Simulation summary

1. Zn5NiTi [P4/mmm, tetragonal], +2.4% (001) biaxial strain, out-of-plane dimension fixed: DFT (r2SCAN) mean distance to the nearest neighbour 2.536 Å, shortest distance from Zn to its first shell of neighbours 2.458 Å, longest distance from Zn to its first shell of neighbours 2.955 Å
2. ordered PbS0.2Se0.8 [C2/m, monoclinic]: MS0 (remark: doubtful) hole mass (harmonic mean over directions) 0.122 m_e
3. lead(II) oxide [Fm-3m, cubic], fixed BaO cell: optPBE-vdW longitudinal speed of sound in a polycrystal 2.823 km/s, transverse speed of sound in a polycrystal 1.640 km/s, elastic Debye temperature 194.3 K
4. Zn2SeO [P-4m2, tetragonal]: DFT (r2SCAN) volume 16.4 Å³ per atom
5. La2MoO6 [I-42m], at 3 GPa: r²SCANh computed smallest direct gap 4.813 eV, median energy of the optical transitions 9.228 eV; vs experiment: La2MoO6 (I-42m) at ambient pressure: band gap = 3.65 eV (powder, absorption edge from reflection spectrum)
6. Cu4Ni3Rh [I4/mmm, tetragonal]: DFT (r2SCAN) (remark: doubtful) lowest optical phonon at the zone centre (negative if imaginary) 125.7 cm⁻¹
7. Sc5Co4Cu [P4/mmm]: DFT-PBEsol lattice constant a 3.065 Å, lattice constant c 15.90 Å, density 5.826 g/cm³, mean distance to the nearest neighbour 2.668 Å
8. ordered Rb2Zn0.5Cd0.5Ge0.5Sn0.5 [Cm, monoclinic]: DFT-PBEsol computed band gap 0.30 eV
9. CdAu6Mn [C2/m, monoclinic]: DFT (LDA) density of states within about 0.2 eV of the Fermi level 0.395 states/eV per atom, spin polarisation near the Fermi level -23.69 %, largest spin moment on one atom 3.788 μB
10. Ir2Fe [C2/m, monoclinic], magnetic ordering: UUD: DFT (r2SCAN) computed band gap 0.00 eV
11. Ga5NPAs3 [P1, triclinic], ordered P1 structure with 45% unlike-atom pairs: DFT (r2SCAN) formation energy -0.38 eV per atom
12. C4H6Cl10Si4 [P-1, triclinic], at a pressure of 4 GPa: PET-OMAD-S+D3(BJ) (machine-learned potential) lowest optical phonon at the zone centre (negative if imaginary) 79.18 cm⁻¹
13. Ni3Pt3GeSi2 [I-4m2, tetragonal], at a pressure of 6 GPa: AM05 density of states within about 0.2 eV of the Fermi level 0.312 states/eV per atom
14. B2 AlPd [Pm-3m, cubic], (001) in-plane biaxial strain of +0.8%: hybrid DFT (HSE06) (remark: doubtful: the k-mesh, or the interpolation on it, may be too coarse) energy relative to the unstrained cell 1.306 meV/atom, mean in-plane stress, positive in tension 1.721 GPa
15. ordered Zn0.6Cd0.2Hg0.2Se0.2Te0.8 [Pm, monoclinic], -1.5% axial strain in the [010] direction: DFT (r2SCAN) volume 29.8 Å³ per atom
16. PbBa3S4 [P4/mmm, tetragonal]: DFT (LDA) hole mass (harmonic mean over directions) 0.321 m_e
17. Pd6Ti2HfMg3 [Cmmm, orthorhombic]: hybrid DFT (HSE06) (remark: doubtful: it includes the strain energy of another functional's geometry) formation energy -0.76 eV per atom
18. Bi2NiNb6 [P-62m, hexagonal]: PET-OMat-S (machine-learned potential) formation energy 0.12 eV per atom
19. InNi2Cu2Y [P-4m2, tetragonal]: DFT (r2SCAN) formation energy -0.32 eV per atom
20. Cs2KCoC6N6 [Fm-3m]: DFT (LDA) (remark: doubtful) hole mass (harmonic mean over directions) 7.227 m_e
21. Ba2CoNiSb2 [P-6m2]: GAM (remark: doubtful) volume 30.1 Å³ per atom
22. Fr2HfH6 [P-3m1]: hybrid DFT (HSE06) formation energy -0.12 eV per atom
23. ordered Zr0.8Ti0.2N [R-3m, rhombohedral]: hybrid DFT (HSE06) computed band gap 0.00 eV
24. NbZrC2 [P-6m2, hexagonal], at a pressure of 5 GPa: HSE12 computed band gap 0.00 eV
25. Ni2Ru3Si5 [R-3m, rhombohedral]: PET-OMat-S (machine-learned potential) lowest optical phonon at the zone centre (negative if imaginary) -61.42 cm⁻¹
26. Rb2SrSn2S4 [C2/m], +2% biaxial strain in the (001) plane: DFT-PBEsol volume 30.4 Å³ per atom
27. clinopyroxene FeCaSi2O6, ferromagnetic: LDA+U magnetic moment 0.40 μB per atom
28. rubidium tetrachloroaurate [P2_1/c, monoclinic]: PET-OMAD-S+D3(BJ) (machine-learned potential) (remark: without LO-TO splitting) highest zone-center phonon 362 cm⁻¹
29. triclinic CaGe2O5: PET-MAD-S 1.6 (machine-learned potential) volume 11.4 Å³ per atom; vs experiment: volume = 11.35 Å³/atom (diffraction)
30. FeAu [R-3m], no spin: RPA@PBEsol (remark: doubtful: it includes the strain energy of another functional's geometry) energy relative to the ferromagnetic start 836.1 meV per Fe atom
31. Re4TaTi [F-43m, cubic]: DFT-PBEsol density of states within about 0.2 eV of the Fermi level 1.253 states/eV per atom
32. FeCo2Si [P4/mmm, tetragonal]: PBEsol+SOC density of states within about 0.4 eV of the Fermi level 0.703 states/eV per atom, largest spin moment on one atom 2.662 μB, largest orbital moment on one atom, in size 0.052 μB, energy relative to the Fm-3m order 55.51 meV/atom; vs experiment: FeCo2Si (L2_1 full Heusler, Fm-3m): ordered moment = 2.6 μB (for Fe, 300 K, XMCD at L2)